Calculations on a film with its surfaces parallel to the (010) planes of Ti₅TaCo₆ (about 12 Å thick ({110} on the underlying cubic axes), with Ir for the outermost Co) with GGA-PBEsol yield a net magnetization of 0.23 μB per atom.

With GGA-PBEsol, we obtain for the (100) face of PuRu₂Si₂ (#139) (4.1 Å film) a net magnetization of 0.97 μB per atom.

When MnSi0.5Ge0.5 (alloy, B20 cubic chiral, P213) is measured, the saturation moment per atom is 0.5 μB (high-field magnetization). Calculations on Mn₂SiGe (#4) with HSE yield a net magnetization of 1.20 μB per atom.

With PBEsol+SOC, we obtain for PrSF (#129) a net magnetization of 0.65 μB per atom.

Calculations on the (100) face of Li₃UO₄ (#139) (4.4 Å film) with r²SCAN yield a net magnetization of 0.12 μB per atom.

Calculations on TmFe₂Si₂ (#139) with PBEsol+SOC yield a net magnetization of 0.45 μB per atom.

With HSE, we obtain for the (100) surface of Ta2VO6 (P42/mnm) (4.8 Å film) (remark: not the ground state) a net magnetization of 0.33 μB per atom.

Calculations on MnPdNi (#187) with r2SCAN+rVV10 yield a net magnetization of 1.63 μB per atom.

Calculations on the (101) surface of Ti4CrGe3 (I4/mcm) (6.6 Å film) with GGA-PBEsol (remark: doubtful) yield a net magnetization of 0.02 μB per atom.

Calculations on a 2D slab of HgIrCl₆ (#5) (1 layer) with rev-vdW-DF2 yield a net magnetization of 0.12 μB per atom.

Calculations on the (010) face of M'-dysprosium tantalate (5.4 Å film) with EV93 (remark: not the ground state) yield a net magnetization of 0.83 μB per atom.

Calculations on the (110) face of Ca₂Ru₃O₈ (#12) (9.9 Å film) with HSE03 yield a net magnetization of 0.23 μB per atom.